Simulation summary

r2SCAN predicts that Zr8MnNi (C2/m) (1 + 1 superlattice) has a calculated density of 6.858 g/cc, an average nearest-neighbour interatomic distance of 2.758 angstrom, a unit-cell edge length a of 11.34 angstrom, a b-axis lattice constant of 3.267 angstrom, a lattice parameter c of 11.03 angstrom and a lattice parameter β (conventional cell) of 92.14 degrees.
PBEsol gives Pd2Pt2NiCu3 (#99) (superlattice, 1/1 stacking) a calculated density of 13.56 g/cc, an average nearest-neighbour interatomic distance of 2.596 angstrom, a unit-cell edge length a of 3.852 angstrom, a lattice parameter c of 7.035 angstrom, an average bond length from Pd to its 8 closest atoms of 2.605 angstrom and an average bond length from Pt to its 8 closest atoms of 2.612 angstrom.
r2SCAN gives zinc-blende ScN a calculated density of 3.361 g/cc, an average nearest-neighbour interatomic distance of 2.115 angstrom, a unit-cell edge length a of 4.884 angstrom and an average bond length from Sc to its 4 closest atoms of 2.115 angstrom. In the lab, ScN (cubic, Fm-3m) shows a density of 4.21 g/cm³ (theoretical (fully dense) density).
r2SCAN gives MgAgHf2Zr2Pd2 (#99) (superlattice, 3/3 stacking) a calculated density of 9.446 g/cc, an average nearest-neighbour interatomic distance of 2.853 angstrom, a unit-cell edge length a of 3.332 angstrom, a lattice parameter c of 42.02 angstrom, an average bond length from Mg to its 13 closest atoms of 3.111 angstrom and an average bond length from Ag to its 13 closest atoms of 3.038 angstrom.
r2SCAN gives Mo4Rh2CoNi (Pmm2) (1 + 1 superlattice) a calculated density of 10.72 g/cc, an average nearest-neighbour interatomic distance of 2.640 angstrom, a unit-cell edge length a of 4.337 angstrom, a b-axis lattice constant of 5.329 angstrom, a lattice parameter c of 4.741 angstrom and an average bond length from Ni to its 12 closest atoms of 2.685 angstrom.
PBEsol predicts that NbNi2 (Fd-3m) has a calculated density of 9.283 g/cc, an average nearest-neighbour interatomic distance of 2.506 angstrom, a unit-cell edge length a of 6.701 angstrom and an average bond length from Ni to its 6 closest atoms of 2.369 angstrom.
PBEsol gives LaAmI6 (#174) (superlattice, 1/1 stacking) a calculated density of 6.405 g/cc, an average nearest-neighbour interatomic distance of 3.231 angstrom, a unit-cell edge length a of 8.706 angstrom, a lattice parameter c of 4.516 angstrom, an average bond length from Am to its 9 closest atoms of 3.292 angstrom and an average bond length from La to its 9 closest atoms of 3.316 angstrom.
r2SCAN gives TiNbCoNiCu2 (#156) (superlattice, 1/1 stacking) a calculated density of 8.329 g/cc, an average nearest-neighbour interatomic distance of 2.504 angstrom, a unit-cell edge length a of 4.157 angstrom, a lattice parameter c of 5.136 angstrom, an average bond length from Ni to its 11 closest atoms of 2.642 angstrom and an average bond length from Co to its 11 closest atoms of 2.640 angstrom.
HSE06 predicts that Ca2ZrSiO6 (P4/mmm) (2 + 2 superlattice) has a calculated density of 4.214 g/cc, an average nearest-neighbour interatomic distance of 2.027 angstrom, a unit-cell edge length a of 3.934 angstrom, a lattice parameter c of 15.05 angstrom, an average bond length from Si to its 6 closest atoms of 1.867 angstrom and an average bond length from Zr to its 6 closest atoms of 2.009 angstrom.
r2SCAN predicts that ZrPdPtGe2 (#119) has a calculated density of 10.42 g/cc, an average nearest-neighbour interatomic distance of 2.557 angstrom, a unit-cell edge length a of 4.062 angstrom, a lattice parameter c of 10.39 angstrom and an average bond length from Ge to its 5 closest atoms of 2.453 angstrom.
r2SCAN gives Y6Ru4ZnCd (#123) (superlattice, 2/2 stacking) a calculated density of 7.283 g/cc, an average nearest-neighbour interatomic distance of 2.966 angstrom, a unit-cell edge length a of 3.432 angstrom and a lattice parameter c of 43.19 angstrom.
r2SCAN gives TaTiNb4Mo6 (#65) (superlattice, 1/1 stacking) a calculated density of 9.852 g/cc, an average nearest-neighbour interatomic distance of 2.771 angstrom, a unit-cell edge length a of 4.530 angstrom, a b-axis lattice constant of 13.63 angstrom, a lattice parameter c of 6.420 angstrom and an average bond length from Ti to its 8 closest atoms of 2.780 angstrom.
r2SCAN gives TiMo (#51) (superlattice, 2/2 stacking) a calculated density of 7.351 g/cc, an average nearest-neighbour interatomic distance of 2.600 angstrom, a unit-cell edge length a of 8.008 angstrom, a b-axis lattice constant of 2.600 angstrom, a lattice parameter c of 9.361 angstrom and an average bond length from Ti to its 11 closest atoms of 2.862 angstrom.
r2SCAN gives Hf3Zr3MnInBi (#143) (superlattice, 2/2 stacking) a calculated density of 10.19 g/cc, an average nearest-neighbour interatomic distance of 2.830 angstrom, a unit-cell edge length a of 7.935 angstrom, a lattice parameter c of 7.102 angstrom, an average bond length from Zr to its 2 closest atoms of 2.827 angstrom and an average bond length from Hf to its 2 closest atoms of 2.797 angstrom.
HSE06 gives fergusonite LuNbO4 (#15) a calculated density of 7.729 g/cc, an average nearest-neighbour interatomic distance of 1.937 angstrom, a unit-cell edge length a of 6.984 angstrom, a b-axis lattice constant of 10.86 angstrom, a lattice parameter c of 5.040 angstrom and a lattice parameter β (conventional cell) of 131.8 degrees. When it is measured, a = 6.981, b = 10.827, c = 5.041 Å (single crystal, single-crystal X-ray diffraction, on the paper's own axes).
HSE06 gives Na2SrCaSb2 (#115) (superlattice, 3/3 stacking) a calculated density of 3.276 g/cc, an average nearest-neighbour interatomic distance of 3.243 angstrom, a unit-cell edge length a of 5.308 angstrom, a lattice parameter c of 22.52 angstrom, an average bond length from Ca to its 4 closest atoms of 3.216 angstrom and an average bond length from Sr to its 4 closest atoms of 3.285 angstrom.